Simulation summary

Hg2ZnSeTe2 (space group Imm2)
functional: DFT-PBEsol
a: 4.389 angstrom
b: 4.423 angstrom
c lattice constant: 18.72 angstrom

BaZnO$_2$ (barium zinc oxide) (space group P3$_1$21, No. 152), (10$\bar{1}$0) facet, 6.8 Å film
functional: DFT-PBEsol
ionization energy: 4.21 eV

(100)-oriented Cu$_5$Al surface (space group C2/m, No. 12), 6.3 Å film
functional: DFT-PBE
remark: doubtful
near-Fermi-level density of states (DOS, window half-width ≈ 0.2 eV): 0.322 states/eV per atom

NiO$_8$ICl (space group R3, No. 146), two-dimensional structure, 1 layer
functional: DFT-r2SCAN
remark: doubtful
ionization energy: 8.65 eV

InGa3TeSe3 (space group P3m1), neutral Ga vacancy (next to 1 Ga and 3 Se), under -0.75% of biaxial strain in the (0001) plane (on the ordered crystal's own axes), 32-atom cell
functional: PBE+D3(BJ)
mean outward relaxation of the nearest neighbours around the defect: -0.643 angstrom
maximum displacement of a host atom from its unrelaxed position: 2.292 angstrom

In2Te5 (space group Cmc21), sheet, 2 layers
functional: DFT-PBEsol
ionization energy: 4.99 eV

Ga3N2P (space group P63mc)
functional: WC
near-Fermi-level density of states (DOS, window half-width ≈ 0.4 eV): 0.067 states/eV per atom

ordered Si$_{0.5}$Sn$_{0.5}$ (space group P3m1, No. 156)
functional: DFT-r2SCAN
calculated largest spacing between adjacent energy levels near the Fermi level: 0.646 eV
calculated ε(lowest unoccupied) − ε(highest occupied): 0.646 eV

TiNbO$_4$, slab cut parallel to the (100) plane, about 10 Å thick ({110} on the underlying tetragonal axes)
functional: DFT-PBE
vacuum work function: 4.72 eV

MgHf$_2$O$_5$ (space group Cmcm, No. 63)
functional: DFT-r2SCAN
calculated band gap E$_g$: 5.51 eV

Al$_2$Ru (space group Fm$\bar{3}$m, No. 225)
functional: DFT-PBE
near-Fermi-level density of states (DOS, window half-width ≈ 0.2 eV): 0.399 states/eV per atom
⟨v$_F$⟩: 7.829 10⁵ m/s

ordered In$_{0.75}$Ga$_{0.25}$Se$_{0.5}$S$_{0.5}$ (space group P3m1, No. 156), Sn$_{\mathrm{In}}$ (next to 1 In and 3 S), 1 in 12
functional: PBE+D3(BJ)
remark: doubtful: the moment doesn't fit the electron count, so bands are partly filled on this k-mesh
total spin moment m$_s$ of the cell: 0.661 μB
maximum local spin moment: 0.106 μB

2H-tungsten(IV) telluride (space group P6$_3$/mmc, No. 194), two-dimensional structure, 2 layers
functional: rev-vdW-DF2
calculated band gap E$_g$: 1.02 eV
experiment: WTe2 (6-layer polytype, Pmn21): band gap 0.03 eV (film, doped, 2 layers, 10 K, ARPES)

(11$\bar{2}$0)-oriented ordered Mg$_{0.5}$Cd$_{0.5}$S$_{0.5}$Se$_{0.5}$ surface (space group P3m1, No. 156), 12.5 Å film
functional: HSE06@PBE
electron affinity χ: 3.78 eV

GeC$_3$ (space group P$\bar{4}$m2, No. 115)
functional: HSE06@PBE
calculated largest spacing between adjacent energy levels near the Fermi level: 2.336 eV
calculated ε(lowest unoccupied) − ε(highest occupied): 2.336 eV

(100)-oriented BiSbSe$_3$ surface (space group Pnma, No. 62), 17.4 Å film
functional: DFT-r2SCAN
electron affinity χ: 4.35 eV

CuYOS (space group R3m, No. 160)
functional: DFT-r2SCAN
calculated band gap E$_g$: 1.30 eV

(010)-oriented AuAl surface (space group P2$_1$/m, No. 11), 8.7 Å film
functional: PET-OMAD-S (machine-learned potential)
surface formation energy: 1.24 J m-2

ZrGeO$_4$ (zirconium orthogermanate) (space group Cmmm, No. 65)
functional: DFT (LDA)
volume per atom: 10.8 Å³/atom
experiment: ZrGeO4 (I41/a): volume 10.41 Å³/atom (diffraction)

HfSiO$_4$ (hafnium(IV) silicate) (space group Cmmm, No. 65), (010) facet, 9.8 Å film
functional: DFT-PBEsol
electron affinity χ: 5.85 eV

KRbCrF$_6$ (space group F$\bar{4}$3m, No. 216)
functional: LAK
remark: doubtful
near-Fermi-level density of states (DOS, window half-width ≈ 0.4 eV): 0.423 states/eV per atom
spin polarisation of the electronic states near the Fermi level: 100 %

InGa5PAs5 (space group Cm), neutral P-on-Ga antisite (site 2 of 5), 36-atom cell
functional: DFT-PBE
mean outward relaxation of the nearest neighbours around the defect: 0.021 angstrom
maximum displacement of a host atom from its unrelaxed position: 0.061 angstrom

ZnSe (zinc monoselenide) (space group I$\bar{4}$m2, No. 119), neutral Vac$_{\mathrm{Se}}$, under -1% of biaxial strain in the (001) plane, 32-atom cell
functional: DFT-PBE
mean outward relaxation of the nearest neighbours around the defect: -0.142 angstrom
maximum displacement of a host atom from its unrelaxed position: 0.756 angstrom

NaAu3 (space group Fm-3m)
functional: PET-OMat-S (machine-learned potential)
volume per atom: 18.8 Å³/atom

ordered Sb$_2$Se$_{1.5}$S$_{1.5}$ (space group P2/m, No. 10), two-dimensional structure, 2 layers
functional: DFT-HSE06
calculated band gap E$_g$: 0.67 eV
experiment: Sb2Se1.5S1.5 (alloy, Pnma): band gap 1.33 eV (nanostructure, optical absorption)

(100)-oriented Cd$_2$ZnS$_2$Se surface (space group I$\bar{4}$m2, No. 119), 8.1 Å film
functional: r²SCAN+D4
electron affinity χ: 4.03 eV

Pd2GeSi (space group Pmn21)
functional: PET-OMat-S (machine-learned potential)
volume per atom: 15.8 Å³/atom

CaV$_2$O$_6$ (calcium metavanadate) (space group C2/m, No. 12), (010) facet, 7.3 Å film
functional: PET-OMat-S (machine-learned potential)
surface formation energy: 0.46 J m-2

spinel zinc thiochromite (space group Fd$\bar{3}$m, No. 227)
functional: PET-OMat-S (machine-learned potential)
E$_{form}$: -0.78 eV atom⁻¹

Si2N2O (space group Cmc21), Ga substituting for Si, 1 in 12
functional: PBE+D3(BJ)
remark: doubtful: the moment doesn't fit the electron count, so bands are partly filled on this k-mesh
total spin moment m$_s$ of the cell: 0.873 μB
maximum local spin moment: 0.186 μB

wurtzite mercury(II) sulfide (space group P6$_3$mc, No. 186)
functional: DFT-r2SCAN
remark: doubtful
E$_{form}$: -0.19 eV atom⁻¹
experiment: HgS (α (cinnabar), P3121): formation enthalpy -58.2 kJ/mol (298 K)

ordered MgTe$_{0.5}$Se$_{0.5}$ (space group R$\bar{3}$m, No. 166)
functional: DFT-PBEsol
a: 4.017 angstrom
c lattice constant: 19.70 angstrom
crystal density: 4.618 g/cm^3
average distance from each atom to its closest neighbor: 2.811 angstrom
average distance d$_{avg}$ from Te to the 6 nearest atoms: 2.907 angstrom